Relaxed structures from a DFT study of Ca on Al's site in AlF3 (R-3c)

They can include metastable forms and reference structures, such as a clean host or a free molecule. Learned potentials proposed many of the starting structures, and made any amorphous part.

A periodic cell (Al15CaF48, charge +1), relaxed in HSE06 with forces of up to 0.24 eV/Å left:
64
Lattice="-4.884 -8.4593 0 -9.768 0 0 -4.884 -2.8198 -8.323" pbc="T T T"
Al -7.312 -6.963 -8.307
Ca -5.298 -3.108 -8.194
F -17.904 -10.15 -7.758
F -11.079 -8.273 -7.378
F -11.199 -3.282 -7.378
F -14.31 -9.88 -7.284
F -16.081 -8.007 -7.263
F -13.559 -7.477 -7.262
F -6.909 -5.475 -7.331
F -8.766 -7.412 -7.241
F -11.662 -5.819 -7.189
F -13.558 -4.228 -7.205
F -8.85 -3.931 -7.218
F -6.773 -2.768 -6.857
Al -14.655 -8.454 -6.247
Al -12.134 -4.351 -6.226
Al -9.888 -8.246 -6.104
Al -7.453 -4.173 -6.095
F -8.467 -8.975 -5.391
F -15.739 -9.483 -5.272
F -5.873 -4.534 -5.256
F -12.628 -2.859 -5.322
F -10.859 -9.431 -5.172
F -13.282 -8.865 -5.158
F -14.995 -7.028 -5.216
F -8.296 -5.436 -5.202
F -10.651 -4.503 -5.23
F -10.31 -6.942 -5.105
F -13.106 -5.343 -5.056
F -7.95 -2.927 -4.874
Al -4.886 -5.624 -4.172
Al -12.21 -1.496 -4.224
Al -9.698 -5.547 -4.139
Al -7.402 -1.403 -4.081
F -11.139 -2.65 -3.368
F -6.399 -5.968 -3.278
F -7.023 -8.485 -3.229
F -11.173 -5.733 -3.159
F -3.841 -1.833 -3.184
F -8.83 -6.733 -3.112
F -9.186 -4.231 -3.093
F -4.52 -4.239 -3.107
F -6.303 -2.393 -3.103
F -11.867 -8.369 -3.041
F -13.64 -6.684 -3.021
F -8.765 -1.649 -2.939
Al -7.324 -7.035 -2.154
Al -12.07 -6.818 -2.203
Al -9.816 -2.886 -2.13
Al -4.881 -2.81 -2.094
F -10.643 -1.625 -1.31
F -5.855 -7.24 -1.245
F -10.748 -7.322 -1.098
F -7.764 -5.603 -1.112
F -10.79 -4.006 -1.093
F -5.926 -3.837 -1.055
F -5.239 -1.355 -1.113
F -8.275 -8.094 -1.003
F -12.629 -5.6 -1.042
F -3.473 -3.157 -1.028
F -8.417 -3.132 -0.958
F -12.997 -8.029 -0.63
Al -7.33 -4.252 -0.039
Al -4.853 -0.006 -0.012

A periodic cell (Al15CaF48, net moment 1 μB), relaxed in HSE06:
64
Lattice="-4.884 -8.4593 0 -9.768 0 0 -4.884 -2.8198 -8.323" pbc="T T T"
Al -12.214 -7.05 -8.317
F -11.318 -3.222 -7.36
F -16.071 -8.064 -7.26
F -11.149 -8.08 -7.305
F -13.597 -7.465 -7.272
F -6.952 -5.588 -7.338
F -14.305 -9.912 -7.241
F -8.743 -7.287 -7.24
F -11.804 -5.629 -7.2
F -14.156 -4.808 -7.203
F -8.913 -3.932 -7.21
F -6.614 -3.023 -7.159
F -9.08 -9.708 -7.093
Al -14.657 -8.471 -6.241
Al -9.732 -8.399 -6.194
Al -7.4 -4.223 -6.232
Al -11.992 -4.261 -6.09
F -5.772 -4.576 -5.35
F -12.659 -2.807 -5.33
F -15.708 -9.482 -5.21
F -10.801 -9.523 -5.248
F -13.254 -8.871 -5.207
F -14.969 -7.027 -5.226
F -10.21 -6.982 -5.198
F -8.261 -5.365 -5.16
F -13.093 -5.229 -5.089
F -10.585 -4.485 -5.144
F -8.354 -8.681 -5.039
F -7.786 -2.91 -5.047
Al -12.204 -9.868 -4.16
Al -7.328 -9.846 -4.156
Al -14.636 -5.641 -4.155
Al -9.687 -5.658 -4.106
F -11.703 -8.382 -3.277
F -6.411 -5.945 -3.315
F -11.187 -2.608 -3.316
F -6.884 -8.485 -3.061
F -8.784 -6.781 -3.098
F -13.615 -6.676 -3.113
F -11.169 -5.91 -3.129
F -9.241 -4.265 -3.062
F -4.54 -4.236 -3.116
F -6.29 -2.426 -3.109
F -8.731 -1.757 -3.073
F -3.839 -1.813 -3.143
Al -12.127 -7.049 -2.12
Al -7.322 -6.992 -2.111
Al -9.822 -2.856 -2.126
Al -4.883 -2.809 -2.083
F -12.902 -8.271 -1.193
F -5.871 -6.997 -1.213
F -10.489 -1.556 -1.237
F -10.648 -7.333 -1.093
F -7.813 -5.526 -1.125
F -10.803 -3.985 -1.096
F -3.47 -3.209 -1.075
F -5.24 -1.369 -1.077
F -8.256 -8.062 -0.965
F -12.619 -5.695 -1.006
F -5.947 -3.795 -1.025
F -8.428 -3.063 -0.891
Al -9.749 -8.447 -0.022
Ca -4.888 -8.424 -0.034
Al -2.451 -4.238 -0.01

A periodic cell (Al15CaF48, charge +1, net moment 2 μB), relaxed in HSE06 with forces of up to 0.17 eV/Å left:
64
Lattice="-4.884 -8.4593 0 -9.768 0 0 -4.884 -2.8198 -8.323" pbc="T T T"
Ca -14.62 -2.804 -8.277
F -11.169 -8.217 -7.432
F -6.868 -5.591 -7.414
F -13.625 -7.461 -7.308
F -11.236 -3.266 -7.334
F -14.286 -9.939 -7.231
F -16.123 -8.084 -7.243
F -8.797 -7.208 -7.242
F -11.702 -5.791 -7.206
F -8.836 -4.005 -7.245
F -13.634 -4.232 -7.082
F -8.876 -9.607 -6.863
F -6.74 -2.836 -6.896
Al -14.662 -8.48 -6.262
Al -9.895 -8.219 -6.257
Al -7.437 -4.45 -6.232
Al -12.168 -4.347 -6.196
F -10.782 -9.436 -5.265
F -5.929 -4.639 -5.299
F -7.716 -2.832 -5.257
F -15.679 -9.522 -5.189
F -13.217 -8.835 -5.226
F -8.336 -8.747 -5.236
F -15.017 -7.074 -5.222
F -10.319 -6.968 -5.157
F -8.363 -5.421 -5.152
F -10.708 -4.529 -5.172
F -12.599 -2.835 -5.24
F -13.115 -5.37 -5.034
Al -14.655 -5.686 -4.156
Al -12.168 -9.724 -4.112
Al -9.816 -5.611 -4.069
Al -12.121 -1.546 -4.11
F -6.431 -6.006 -3.282
F -6.996 -8.506 -3.167
F -11.666 -8.305 -3.242
F -4.568 -4.241 -3.161
F -11.14 -2.667 -3.218
F -6.294 -2.401 -3.188
F -8.713 -1.785 -3.177
F -3.844 -1.814 -3.183
F -8.864 -6.792 -3.124
F -9.221 -4.248 -3.108
F -13.675 -6.713 -3.042
F -11.241 -5.843 -3.044
Al -12.171 -7.024 -2.066
Al -7.39 -7.023 -2.121
Al -9.757 -2.872 -2.082
Al -4.893 -2.832 -2.117
F -12.94 -8.277 -1.177
F -5.967 -7.143 -1.167
F -10.417 -1.551 -1.202
F -10.69 -7.332 -1.055
F -7.861 -5.564 -1.145
F -10.764 -4.024 -1.082
F -5.944 -3.855 -1.092
F -3.45 -3.23 -1.116
F -5.257 -1.406 -1.101
F -8.298 -8.12 -0.976
F -8.358 -3.081 -0.994
F -12.704 -5.72 -0.927
Al -12.206 -4.252 -0.05
Al -7.363 -4.231 -0.058
Al -4.906 -0.027 -0.012

A periodic cell (Al15CaF48, charge +1), relaxed in DD-RSH-CAM with forces of up to 0.19 eV/Å left:
64
Lattice="-4.884 -8.4593 0 -9.768 0 0 -4.884 -2.8198 -8.323" pbc="T T T"
Al -7.316 -6.967 -8.311
Ca -5.272 -3.11 -8.194
F -17.883 -10.161 -7.762
F -11.021 -8.191 -7.391
F -7.01 -5.462 -7.359
F -11.175 -3.366 -7.407
F -14.452 -9.876 -7.287
F -16.007 -7.885 -7.271
F -13.493 -7.596 -7.26
F -8.7 -7.493 -7.219
F -11.768 -5.83 -7.163
F -13.534 -4.162 -7.179
F -8.818 -3.818 -7.176
F -6.703 -2.824 -6.812
Al -14.66 -8.453 -6.246
Al -12.138 -4.346 -6.224
Al -9.879 -8.248 -6.107
Al -7.447 -4.172 -6.089
F -8.549 -9.058 -5.364
F -15.827 -9.355 -5.276
F -5.916 -4.638 -5.271
F -12.519 -2.847 -5.333
F -10.945 -9.328 -5.186
F -13.365 -8.992 -5.155
F -14.857 -7.03 -5.215
F -8.333 -5.363 -5.198
F -10.692 -4.569 -5.234
F -10.207 -6.94 -5.116
F -13.142 -5.24 -5.029
F -7.829 -2.95 -4.841
Al -4.884 -5.624 -4.172
Al -12.218 -1.491 -4.228
Al -9.704 -5.546 -4.146
Al -7.403 -1.401 -4.079
F -11.08 -2.553 -3.393
F -6.361 -6.078 -3.308
F -7.144 -8.499 -3.213
F -11.139 -5.816 -3.172
F -3.779 -1.953 -3.178
F -11.979 -8.349 -3.066
F -8.798 -6.647 -3.105
F -9.271 -4.226 -3.117
F -4.672 -4.24 -3.101
F -6.238 -2.263 -3.094
F -13.605 -6.577 -2.998
F -8.703 -1.747 -2.932
Al -7.343 -7.034 -2.164
Al -12.064 -6.829 -2.205
Al -9.818 -2.895 -2.144
Al -4.887 -2.809 -2.09
F -5.902 -7.309 -1.286
F -10.55 -1.614 -1.338
F -10.778 -7.42 -1.133
F -7.651 -5.586 -1.133
F -10.866 -3.929 -1.136
F -5.099 -1.361 -1.098
F -8.318 -7.993 -0.974
F -12.52 -5.633 -1.016
F -5.998 -3.719 -1.047
F -3.54 -3.284 -1.032
F -8.49 -3.224 -0.941
F -13.005 -7.992 -0.6
Al -7.338 -4.248 -0.037
Al -4.86 -0.004 -0.006

A periodic cell (Al15CaF48, charge +1, net moment 2 μB), relaxed in DD-RSH-CAM:
64
Lattice="-4.884 -8.4593 0 -9.768 0 0 -4.884 -2.8198 -8.323" pbc="T T T"
F -11.244 -3.357 -7.363
F -17.869 -9.957 -7.302
F -14.496 -9.875 -7.279
F -11.057 -7.99 -7.341
F -15.981 -7.872 -7.271
F -13.505 -7.571 -7.258
F -7.158 -5.582 -7.343
F -14.363 -5.015 -7.299
F -8.708 -7.546 -7.196
F -11.918 -5.648 -7.165
F -8.834 -3.768 -7.149
F -6.465 -3.115 -7.035
Al -14.664 -8.451 -6.248
Al -7.409 -4.233 -6.173
Al -9.865 -8.205 -6.073
Al -11.958 -4.286 -6.068
F -10.877 -9.434 -5.377
F -12.585 -2.776 -5.408
F -15.848 -9.325 -5.254
F -5.901 -4.725 -5.299
F -13.347 -9.025 -5.229
F -14.815 -7.039 -5.201
F -8.549 -8.879 -5.121
F -10.234 -6.882 -5.11
F -8.35 -5.311 -5.139
F -13.18 -5.095 -5.125
F -10.632 -4.498 -5.068
F -7.689 -2.924 -4.99
Al -12.234 -9.86 -4.161
Al -7.338 -9.847 -4.157
Al -4.89 -5.636 -4.15
Al -9.684 -5.579 -4.02
F -11.81 -8.32 -3.377
F -11.097 -2.51 -3.389
F -6.358 -6.076 -3.28
F -7.047 -8.48 -3.086
F -8.759 -6.701 -3.08
F -13.552 -6.521 -3.095
F -11.12 -5.905 -3.056
F -4.701 -4.215 -3.134
F -6.194 -2.229 -3.132
F -3.745 -1.947 -3.129
F -9.267 -4.225 -3.025
F -8.664 -1.799 -3.037
Al -12.122 -7.04 -2.151
Al -7.33 -6.994 -2.091
Al -9.825 -2.824 -2.142
Al -4.899 -2.809 -2.088
F -12.993 -8.2 -1.273
F -10.452 -1.5 -1.31
F -5.923 -7.1 -1.155
F -10.704 -7.488 -1.146
F -7.731 -5.513 -1.133
F -10.913 -3.853 -1.147
F -6.065 -3.666 -1.056
F -3.601 -3.393 -1.045
F -5.072 -1.395 -1.047
F -8.289 -7.972 -0.932
F -12.508 -5.751 -0.923
F -8.522 -3.127 -0.876
Al -9.739 -8.449 -0.018
Al -7.366 -4.206 -0.024
Al -2.456 -4.229 -0.016
Ca -9.773 -0.03 -0.043
